Calculated properties

We ran DFT-PBE on a (111)-oriented palladium surface [Fm$\bar{3}$m, No. 225] (4.6 Å thick) and found that its electron work function is 5.22 eV. Measurements on it find a work function of 5.9 eV ((111) face).
When ordered Sn$_{0.4}$Ge$_{0.6}$Se$_{0.4}$Te$_{0.6}$ [Cm, No. 8] is calculated with DFT-PBEsol, the a-axis length is 21.92 Å, the length of lattice vector b is 4.172 Å, the unit-cell edge length c is 6.006 Å, the calculated density is 6.248 g/cm³, the mean nearest-neighbour distance is 2.767 Å and the cell angle beta (conventional cell) is 105.4 °.